| crystal | symmetry | system | functional | remark | result | experiment |
|---|---|---|---|---|---|---|
| Ca3Cd2Cu2As4 | P-3m1 | -0.75% biaxial strain in the (11-20) plane | DFT (r2SCAN) | - | average volume per atom 21.4 Å³/atom | - |
| LaAgCuIn3 | P-6m2 | - | DFT (r2SCAN) | - | c-axis resistivity–mean free path product 20.00 10⁻¹⁶ Ω m² | - |
| Mo3Rh2Co | P-6m2 | - | MACE-MPA-0 (machine-learned potential) | - | Hill-averaged shear modulus GH 92.87 GPa; Young's modulus (Voigt–Reuss–Hill average) 248.9 GPa; second-order elastic constant C11 406.2 GPa; second-order elastic constant C12 234.2 GPa; second-order elastic constant C13 160.0 GPa; second-order elastic constant C33 416.1 GPa | - |
| ZrMoZn6 | P4/mmm | - | DFT (PBEsol) | - | wavenumber of the lowest-lying optical phonon at the Brillouin zone centre (negative if imaginary) -25.18 cm-1 | - |
| defect chalcopyrite CdAl2Se4 | - | - | hybrid DFT (HSE06) | doubtful: it includes the strain energy of another functional's geometry | E_form -0.96 eV/atom | - |
| BaSr3Mg2SbAs3 | Cm | - | hybrid DFT (HSE06) | - | speed of sound (longitudinal, polycrystalline) 4.093 km s⁻¹; transverse acoustic velocity vT in polycrystalline form 2.379 km s⁻¹; ΘD (elastic) 249.4 K | - |
| AcGaF6 | R-3m | pressure: 8 GPa | r2SCAN+SOC | - | calculated energy band gap 7.60 eV | - |
| Sr3PCl3 | Pm-3m | - | DFT (r2SCAN) | - | E_form -2.33 eV/atom | - |
| HfMoSn2S8 | C2/m | pressure: 1 GPa | r2SCAN+SOC | - | DOS near EF (about ±0.4 eV) 0.432 states/eV per atom | - |
| Lu2Se3 | P21/m | - | SevenNet-l3i5+D3(BJ) (machine-learned potential) | - | ΔE (vs. R-3c phase) 37.38 meV per atom | - |
| Al7N2P4As | R3m | - | HISS | - | calculated Eg^dir 0.889 eV | - |
| Mg2Rh | P-3m1 | - | PET-OMat-S (machine-learned potential) | - | Hill-averaged shear modulus GH 29.83 GPa; Young's modulus (Voigt–Reuss–Hill average) 79.64 GPa; second-order elastic constant C11 145.3 GPa; second-order elastic constant C12 66.37 GPa; second-order elastic constant C13 38.50 GPa; second-order elastic constant C33 147.8 GPa | - |
| K2Ca2AsP | P-4m2 | - | PET-OMat-S (machine-learned potential) | without LO-TO splitting | top zone-centre optical mode 200 cm-1 | - |
| Pb2AlNbO6 | Fm-3m | - | DFT (PBEsol) | - | second-order elastic constant C44 107.5 GPa; ν (Hill average) 0.281; speed of sound (longitudinal, polycrystalline) 5.970 km s⁻¹; transverse acoustic velocity vT in polycrystalline form 3.297 km s⁻¹; ΘD (elastic) 478.1 K | - |
| ordered In0.5Al0.5P | P3m1 | - | N12 | - | calculated energy band gap 1.68 eV | In0.5Al0.5P (alloy, F-43m): smallest direct gap = 2.69 eV (film, 5 K) |
| TiTaW2 | Pmmm | - | DFT (PBEsol) | - | wavenumber of the lowest-lying optical phonon at the Brillouin zone centre (negative if imaginary) 127.6 cm-1; λe-ph 0.746; mean free path of electrons at 300 K 4.166 nm | - |
| Ca2Cu2In | Immm | - | HSE12s | - | average volume per atom 23.4 Å³/atom | - |
| LaScInN3 | P2/m | - | HISS | - | calculated energy band gap 1.78 eV | - |
| ordered Si1.5Ge0.5C | I-4m2 | - | N12 | - | E_form 0.16 eV/atom | - |
| ScAlNb2O8 | P2 | - | DFT (r2SCAN) | - | E_form -3.25 eV/atom | - |
| ScTaO4 | I-4m2 | - | DFT (LDA) | - | wavenumber of the lowest-lying optical phonon at the Brillouin zone centre (negative if imaginary) 118.7 cm-1; orientationally averaged electronic relative permittivity εr,∞ 4.835; directionally averaged long-wavelength refractive index 2.199; optical birefringence (extraordinary minus ordinary) -0.086 | - |
| La2AsSe | P4/mmm | - | AM05 | - | average volume per atom 28.2 Å³/atom | - |
| MgGeZn2O4 | Pmm2 | on the lattice of MgSnZn2O4 | r2SCAN+rVV10 | - | wavenumber of the lowest-lying optical phonon at the Brillouin zone centre (negative if imaginary) 85.90 cm-1 | - |
| KAsS2 | P-3m1 | - | DFT (r2SCAN) | - | orientationally averaged effective hole mass (harmonic average) 0.915 m_0; median energy of optical excitations 3.720 eV | - |